Simulation summary

crystal, symmetry, case, method, remark, result, measured
α-cristobalite silicon(IV) oxide, P4₁2₁2, "(001) surface plane, 10.3 Å film", HSE06@PBE, -, ionization potential 9.29 eV, SiO2 (amorphous): ionisation energy = 9.4 eV
Sb, -, "(0001) film, about 15 Å thick", DFT (PBEsol), -, density of states within about 0.2 eV of the Fermi level 0.124 states/eV per atom, -
W₃Ge₂Si₄, -, "(100)-oriented slab, about 12 Å thick ({112} on the underlying tetragonal axes)", DFT (PBE), -, density of states within about 0.2 eV of the Fermi level 0.402 states/eV per atom, -
InAlSb2, I-42d, "Te substituting for Sb, 1 in 16", DFT (PBE), doubtful: it includes the strain energy of another functional's geometry, substitution energy -0.16 eV, -
In2Al3AsSb4, R3m, -, DFT (PBE), -, lowest optical phonon at the zone centre (negative if imaginary) 26.95 cm⁻¹, -
HfZrC₂, R3̄m, -, DFT (PBEsol), -, lattice constant a 3.280 Å; lattice constant c 16.07 Å; density 9.778 g/cm³; mean distance to the nearest neighbour 2.314 Å; shortest distance between two atoms 2.308 Å, -
Bi₄S₃Te₃, P1̄, "neutral Bi self-interstitial, 30-atom cell", PBE+D3(BJ), -, largest shift of a host atom 0.513 Å, -
Bi₃SbS₂Te₂Se₂, Cm, -, r2SCAN+D3(BJ), -, hole mass (harmonic mean over directions) 0.230 m_e; energy of mixing from Bi3SbS2Te4 and Bi3SbS2Se4 in the Cm structure -12.63 meV/atom, -
CsSi, Cmcm, "(001) surface, 11.7 Å film", AM05, -, work function 1.54 eV, -
PtGe2, Pnnm, "(010) surface, 9.3 Å film", DFT-LDA, -, work function 4.93 eV, -
α-LiSiNO, -, "(100) surface plane, 5.2 Å film", HSE06@PBE, -, calculated smallest direct gap 4.745 eV, -
cubic indium monoarsenide, F4̄3m, "neutral In self-interstitial, 32-atom cell, In-rich", DFT (PBE), -, formation energy 2.58 eV, -
carbon, R3̄, "(101̄1) surface plane, 10.3 Å film, hydrogen-capped", DFT (PBEsol), -, distance between the film's outermost nuclei other than H 9.369 Å; shortest distance between two atoms other than H 1.455 Å, -
Cd₂TeSe, C222, "neutral Te vacancy, under -3.6% of biaxial strain in the (110) plane ({100} on the underlying cubic axes), 32-atom cell, from the pure elements", PET-MAD-S 1.6 (machine-learned potential), -, formation energy 2.64 eV, -
IrNi2Cu, Pmmm, -, PET-OMat-S (machine-learned potential), -, bulk modulus 202 GPa, -
VSn₂S₆, C2/m, -, PBE+D3(BJ), -, volume 20.5 Å³ per atom, -
Ge₅Si, Imm2, "(100) surface plane, 8.0 Å film, hydrogen-capped", DFT (PBEsol), -, distance between the film's outermost nuclei other than H 5.926 Å; shortest distance between two atoms other than H 2.391 Å, -
TaW₂, Fmmm, -, EAM (force field), -, volume 16.4 Å³ per atom, -
AuSn₂Sb₂, Aea2, -, PET-OMat-S (machine-learned potential), -, formation energy 0.00 eV per atom, -
tetragonal ZrOS, P4/nmm, "(100) surface, 10.7 Å film", DFT (PBEsol), -, ionization potential 5.87 eV, -
Ni₂TlS₂, I4/mmm, "(100) surface plane, 3.7 Å film", DFT (PBEsol), -, density of states within about 0.2 eV of the Fermi level 0.663 states/eV per atom, -
FeCoNi, Imm2, "(100) surface, 4.8 Å film", DFT-LDA, -, mean distance to the nearest neighbour 2.341 Å; distance between the film's outermost nuclei 3.478 Å; shortest distance between two atoms 2.310 Å, -
Fe₂MoNi₂, C2/m, -, DFT (PBEsol), doubtful: it includes the strain energy of another functional's geometry, energy of mixing from Fe3Ni2 and Mo3Ni2 in the C2/m structure 50.30 meV/atom, -
fcc nickel, -, -, DFT (PBE), -, density of states within about 0.2 eV of the Fermi level 1.607 states/eV per atom; mean Fermi velocity 2.934 10⁵ m/s; spin polarisation near the Fermi level -79.20 %; largest spin moment on one atom 0.660 μB, "ordered moment = 0.6 μB (for Ni, reduced to saturation at 0 K)"